Experiment gives SrPbO3 (Pnma) a volume of 14.54 Å³/atom (diffraction).
Q: What does vdW-DF3-opt2 give for orthorhombic perovskite strontium plumbate?
A: The volume per atom is 15.0 A^3/atom.

Task: estimate the BEEF-vdW result for TiP-type molybdenum monocarbide.
Answer: volume per atom 10.5 A^3/atom